Computed values

Compound & Space group & System & measured & Functional & Remark & Result \\
\hline
Sr2LuWO6 & C2/m & - & - & r2SCAN & - & lattice constant a 9.939 Å; lattice constant b 5.764 Å; lattice constant c 5.810 Å; density 7.700 g/cm³; mean distance to the nearest neighbour 2.099 Å; β of the conventional cell 125.3 ° \\
ceria (CeO2) & Fm-3m & - & a = 5.411 Å (cerianite), density = 7.216 g/cm³ (fluorite, 299 K, X-ray density) & PBEsol & - & lattice constant a 5.405 Å; density 7.241 g/cm³; mean distance to the nearest neighbour 2.340 Å; shortest distance from O to its first shell of neighbours 2.340 Å; longest distance from O to its first shell of neighbours 2.340 Å \\
Pt2Pd3Cu & P4/mmm & - & - & r2SCAN & - & lattice constant a 2.765 Å; lattice constant c 11.34 Å; density 14.80 g/cm³; mean distance to the nearest neighbour 2.686 Å; mean distance from Cu to its 12 nearest neighbours 2.660 Å \\
Be2Zn3Se4Te & R3m & -1% biaxial strain in the (11-20) plane & - & HSE06 & - & lattice constant a 3.923 Å; lattice constant c 47.98 Å; density 5.081 g/cm³; mean distance to the nearest neighbour 2.364 Å; shortest distance from Be to its first shell of neighbours 2.203 Å; longest distance from Be to its first shell of neighbours 2.423 Å \\
B2 MnPd & Pm-3m & - & a = 3.15 Å (diffraction) & r2SCAN & not the ground state & lattice constant a 3.111 Å; density 8.901 g/cm³; mean distance to the nearest neighbour 2.694 Å; shortest distance from Pd to its first shell of neighbours 2.694 Å; longest distance from Pd to its first shell of neighbours 2.694 Å \\
Ti3Nb2Pd & P4/mmm & - & - & PBEsol & - & lattice constant a 3.177 Å; lattice constant c 9.644 Å; density 7.434 g/cm³; mean distance to the nearest neighbour 2.756 Å; mean distance from Pd to its 8 nearest neighbours 2.741 Å \\
tetragonal CaSnTe2 & P4/mmm, no. 123 & - & - & r2SCAN & - & lattice constant a 4.519 Å; lattice constant c 6.384 Å; density 5.273 g/cm³; mean distance to the nearest neighbour 3.192 Å; shortest distance from Ca to its first shell of neighbours 3.192 Å; longest distance from Ca to its first shell of neighbours 3.195 Å \\
rhombohedral Ga3Al2P2Sb3 & R3m, no. 160 & +1% (0001) biaxial strain & - & HSE06 & - & lattice constant a 4.190 Å; lattice constant c 50.81 Å; density 4.451 g/cm³; mean distance to the nearest neighbour 2.495 Å; shortest distance from P to its first shell of neighbours 2.379 Å; longest distance from P to its first shell of neighbours 2.507 Å \\
LaPdZnGe2 & I-4m2 & -1% biaxial strain in the (110) plane & - & r2SCAN & - & lattice constant a 4.265 Å; lattice constant c 10.52 Å; density 7.912 g/cm³; mean distance to the nearest neighbour 2.664 Å; shortest distance from La to its first shell of neighbours 3.238 Å; longest distance from La to its first shell of neighbours 3.386 Å \\
orthorhombic Rh3PtAl4 & Pmmm, no. 47 & at 1.5 gigapascals & - & r2SCAN & - & lattice constant a 3.186 Å; lattice constant b 4.107 Å; lattice constant c 8.211 Å; density 9.456 g/cm³; mean distance to the nearest neighbour 2.580 Å; shortest distance from Al to its first shell of neighbours 2.563 Å \\
CdI2-type HfSe2 & - & at 6 gigapascals & HfSe2 (CdI2 type, P-3m1) at ambient pressure: a = 3.748 Å; HfSe2 (P-3m1) at ambient pressure: density = 7.46 g/cm³ & r²SCAN+D3(BJ) & - & lattice constant a 3.648 Å; lattice constant c 5.783 Å; density 8.381 g/cm³; mean distance to the nearest neighbour 2.625 Å; shortest distance from Hf to its first shell of neighbours 2.625 Å; longest distance from Hf to its first shell of neighbours 2.625 Å \\
monoclinic NiC2N2S2 & C2/m, no. 12 & - & a = 10.507, b = 3.619, c = 6.163 Å (1.5 K, neutron powder diffraction, on the paper's own axes) & r²SCAN+rVV10 & - & lattice constant a 10.40 Å; lattice constant b 3.609 Å; lattice constant c 6.061 Å; density 2.651 g/cm³; mean distance to the nearest neighbour 1.413 Å; β of the conventional cell 105.6 ° \\
trigonal GaAlSeS & P3m1, no. 156 & -3% (0001) biaxial strain & - & r²SCAN+D3(BJ) & - & lattice constant a 3.557 Å; lattice constant c 8.077 Å; density 3.898 g/cm³; mean distance to the nearest neighbour 2.353 Å; shortest distance from Se to its first shell of neighbours 2.409 Å; longest distance from Se to its first shell of neighbours 2.409 Å \\
Li2O & Pnma & +0.8% uniaxial strain along [100] & unstrained Li2O (Fm-3m): density = 2.013 g/cm³ (given as specific gravity) & HSE06 & - & lattice constant a 5.086 Å; lattice constant b 3.083 Å; lattice constant c 5.798 Å; density 2.183 g/cm³; mean distance to the nearest neighbour 1.938 Å; shortest distance from O to its first shell of neighbours 1.934 Å \\
hexagonal Hf2Ta3NbN6 & P-6m2, no. 187 & - & - & r2SCAN & - & lattice constant a 3.003 Å; lattice constant c 16.75 Å; density 13.67 g/cm³; mean distance to the nearest neighbour 2.210 Å \\
perovskite SrFeO3 & - & - & a = 3.85 Å (perovskite), density = 5.488 g/cm³ (perovskite, from unit-cell volume) & r2SCAN & - & lattice constant a 3.829 Å; density 5.665 g/cm³; mean distance to the nearest neighbour 2.073 Å; mean distance from Fe to its 6 nearest neighbours 1.914 Å \\
tetragonal Ag2CuTaTe4 & P-42m, no. 111 & at 1.5 gigapascals & - & r2SCAN & - & lattice constant a 6.273 Å; lattice constant c 5.939 Å; density 6.896 g/cm³; mean distance to the nearest neighbour 2.614 Å; shortest distance from Te to its first shell of neighbours 2.551 Å; longest distance from Te to its first shell of neighbours 2.736 Å \\
cubic KTaO3 & Pm-3m, no. 221 & - & a = 3.99 Å (cubic perovskite), density = 7.015 g/cm³ (cubic, single crystal) & r2SCAN & - & lattice constant a 3.996 Å; density 6.976 g/cm³; mean distance to the nearest neighbour 2.163 Å; shortest distance from O to its first shell of neighbours 1.998 Å; longest distance from O to its first shell of neighbours 1.998 Å \\
trigonal Zr3S2Se4 & P-3m1, no. 164 & -2% (0001) biaxial strain & - & r²SCAN+D3(BJ) & - & lattice constant a 3.674 Å; lattice constant c 18.34 Å; density 5.063 g/cm³; mean distance to the nearest neighbour 2.632 Å; shortest distance from S to its first shell of neighbours 2.563 Å; longest distance from S to its first shell of neighbours 2.563 Å \\
L12 MnPt3 & Pm-3m & +1% biaxial strain in the (111) plane & unstrained MnPt3 (Cu3Au type, Pm-3m): a = 3.89 Å (X-ray diffraction) & r2SCAN & - & lattice constant a 3.925 Å; density 17.58 g/cm³; mean distance to the nearest neighbour 2.759 Å; shortest distance from Mn to its first shell of neighbours 2.759 Å; longest distance from Mn to its first shell of neighbours 2.792 Å; strain normal to the (111) plane -0.767 % \\
MgZnGaAl2 & I4mm & - & - & r2SCAN & - & lattice constant a 3.988 Å; lattice constant c 11.30 Å; density 3.945 g/cm³; mean distance to the nearest neighbour 2.581 Å \\
monoclinic NaLiCdO2 & C2/m, no. 12 & +1.5% (001) biaxial strain & - & HSE06 & - & lattice constant a 11.75 Å; lattice constant b 3.445 Å; lattice constant c 6.657 Å; density 4.357 g/cm³; mean distance to the nearest neighbour 2.059 Å; shortest distance from Cd to its first shell of neighbours 2.123 Å \\
monoclinic LaScTa2O8 & C2, no. 5 & -3% (100) biaxial strain & - & r2SCAN & - & lattice constant a 6.968 Å; lattice constant b 10.68 Å; lattice constant c 4.885 Å; density 7.791 g/cm³; mean distance to the nearest neighbour 1.956 Å; shortest distance from Sc to its first shell of neighbours 2.104 Å \\
monoclinic LaBrI2 & P21/m, no. 11 & - & - & r2SCAN & - & lattice constant a 8.326 Å; lattice constant b 4.622 Å; lattice constant c 8.613 Å; density 5.250 g/cm³; mean distance to the nearest neighbour 3.207 Å; β of the conventional cell 115.6 ° \\